Simulation summary

With MACE-MPA-0 (machine-learned potential), we obtain for the titanium niobium vanadium silicide Ti2NbVSi8 (Pmm2) a B0 of 138 GPa.

With PET-OMat-S (machine-learned potential), we obtain for Ti2SiGe (C2/m) a B0 of 121 GPa.

In experiments on NaH (Fm-3m), the bulk modulus is 19.4 GPa (powder, high-pressure X-ray diffraction). Calculations on NaCl-type sodium hydride with DFT (PBEsol) yield a B0 of 24 GPa.

Calculations on GdCo4Ni intermetallic (Cmmm) with MACE-MPA-0 (machine-learned potential) yield a B0 of 155 GPa.

With PET-OMat-S (machine-learned potential), we obtain for the nickel zinc cadmium oxide Ni4ZnCdO8 (I-4) a B0 of 134 GPa.

Calculations on anti-Ruddlesden-Popper Sr4Sb2O (I4/mmm) with DFT (PBEsol) yield a B0 of 45 GPa.

Calculations on the iron nickel boride Fe7NiB4 (Amm2) with SevenNet-l3i5 (machine-learned potential) yield a B0 of 222 GPa.

Calculations on Ga5P3As2 (R3m) with PET-MAD-S 1.6 (machine-learned potential) yield a B0 of 72 GPa.

With MACE-MPA-0+D3(BJ) (machine-learned potential), we obtain for W3MoS4Te3Se (Pm) a B0 of 60 GPa.

Measurements on LiTaO3 (R3c) find a bulk modulus of 124.6 GPa (single crystal, 298 K, constant E, Reuss value from measured single-crystal elastic constants). With DFT (PBE), we obtain for ferroelectric LiTaO3 (R3c) a B0 of 123 GPa.

Calculations on CdMg4O5 (Cm) with SevenNet-0 (machine-learned potential) yield a B0 of 108 GPa.

With PET-OMat-S (machine-learned potential), we obtain for In5P3As2 (I-4m2) a B0 of 54 GPa.

Calculations on the lanthanum yttrium selenide La2YSe3 (Immm) with PET-OMAD-S (machine-learned potential) yield a B0 of 68 GPa.

With Stillinger-Weber (force field), we obtain for the zinc cadmium mercury sulfide ZnCdHg2S4 (P-42m) a B0 of 67 GPa.

Calculations on the rhodium iridium oxide RhIrO4 (Cmmm) with DFT (PBE) yield a B0 of 250 GPa.

Calculations on CaSn3Se3S (Pm-3m) with MACE-MPA-0+D3(BJ) (machine-learned potential) yield a B0 of 54 GPa.